DFT results

| compound | symmetry | case | lab value | method | calculated minimum direct band gap [eV] |
|---|---|---|---|---|---|
| orthorhombic HfGeTi2O8 | #25 | - | - | B3LYP+D3(BJ) | 4.361 |
| trigonal ScGe2GaS5 | #156 | - | - | DFT-HSE06 | 1.275 |
| tetragonal Cs4NaLiSb2Cl12 | #139 | uniaxial strain ∥ [001]: -3%, transverse dimensions constant | - | HSE06@PBE | 1.813 |
| tetragonal Hf2PtNiGe2 | #115 | under biaxial strain of +2% in the (001) plane | - | DFT-PBEsol | 0.629 |
| monoclinic CaBrCl (calcium bromide chloride) | #10 | under biaxial strain of +1.2% in the (001) plane | - | DFT-HSE06 | 6.262 |
| HfO2 | Pca21 | +1.5% biaxial strain in the (001) plane | unstrained HfO2 (monoclinic, P21/c): smallest direct gap 5.61 eV (powder, 300 K, diffuse reflectance) | HSE06@PBE | 6.572 |
| SiO2 | C2 | +1.2% shear strain between [100] and [010] | unstrained SiO2 (P42/mnm): optical gap 8.75 eV (single crystal, 290 K, optical absorption threshold) | PBE0@PBE | 8.307 |
| monoclinic YSc4AlN6 | #6 | +3.6% shear deformation between [001] and [010] | - | DFT-HSE06 | 1.142 |
| monoclinic YGa2AlN4 | #6 | uniaxial strain ∥ [100]: +1.6%, transverse dimensions constant | - | HSE06@PBE | 3.052 |
| Sc3GaN4 | P4/mmm | - | - | PBE+D3(BJ)-ATM | 0.242 |
| Pb4Se3Te | C2/m | +1.5% biaxial strain in the (100) plane | - | mBJ | 0.942 |
| Sn4PbSTe4 | R3m | - | - | PBEsol0 | 0.872 |
| monoclinic Hf3ZrS5Se3 | #6 | - | - | DFT-HSE06 | 1.190 |
| Zr4HfO10 | Immm | - | - | DFT-HSE06 | 5.136 |
| rock-salt LiCl | Fm-3m | +1.5% biaxial strain in the (110) plane | unstrained LiCl (rock salt, Fm-3m): band gap 9.4 eV (mostly low-temperature values) | DFT-r2SCAN | 7.090 |
| tetragonal InGaPAs | #115 | under biaxial strain of -0.75% in the (001) plane | - | PBE0@PBE | 1.860 |